Computed values

rock-salt ScSb [Fm-3m] (+0.5% biaxial strain in the (110) plane) was studied in MACE-MPA-0 (machine-learned potential) (remark: without LO-TO splitting), where its ω_max(Γ) equals 195 cm^-1.
Within PBEsol, HfNi2Ga [Fm-3m] (remark: without LO-TO splitting) is found to have an ω_max(Γ) of 197 cm^-1.
Within PET-OMAD-S (machine-learned potential), NbW [Pm-3m, no. 221] (constrained to the WMo lattice) (remark: without LO-TO splitting) is found to have an ω_max(Γ) of 261 cm^-1.
Within PBEsol, CoCu2Mo [P4mm, no. 99] (remark: without LO-TO splitting) is found to have an ω_max(Γ) of 277 cm^-1.
Pd2Si (palladium silicide) [Fm-3m, no. 225] was studied in r²SCAN (remark: without LO-TO splitting), where its ω_max(Γ) equals 317 cm^-1.
Within PBEsol, 2H-silver gallium oxide [P63/mmc, no. 194] (remark: without LO-TO splitting) is found to have an ω_max(Γ) of 686 cm^-1. As measured, AgGaO2 (3-layer polytype, R-3m) has a highest zone-centre phonon of 674 cm⁻¹ (powder, Raman).
Within PBEsol, Ti3Al [P63/mmc] (at 1.5 GPa) (remark: without LO-TO splitting) is found to have an ω_max(Γ) of 330 cm^-1.
Within PBEsol, AlCu [R-3m, no. 166] (remark: without LO-TO splitting) is found to have an ω_max(Γ) of 344 cm^-1.
LiAu3 [Pm-3m] was studied in PET-OMAD-S (machine-learned potential) (remark: without LO-TO splitting), where its ω_max(Γ) equals 288 cm^-1.
Within EAM (force field), TiNi2Pt [Fm-3m] (remark: without LO-TO splitting) is found to have an ω_max(Γ) of 287 cm^-1.
Within PBEsol, InAl2As2Sb [I-4m2] (remark: without LO-TO splitting) is found to have an ω_max(Γ) of 351 cm^-1.
Within PBEsol+D3, iodargyrite (silver iodide) (remark: without LO-TO splitting) is found to have an ω_max(Γ) of 140 cm^-1. Measurements on AgI (P63mc) find a highest zone-centre phonon of 112 cm⁻¹ (nanostructure, Raman scattering).